How well do first-principles methods describe Zr2NiP2 (P63/mmc)?

Lattice constant c. Calculations give 13.16 Å with r2SCAN and 13.06 Å with PBE. Experiment gives 12.886 Å (hexagonal Zr2NiP2 type, 300 K, powder XRD).

Lattice constant a. Calculations give 3.775 Å with PBE and 3.753 Å with r2SCAN. Measurements give 3.772 Å (hexagonal Zr2NiP2 type, 300 K, powder XRD).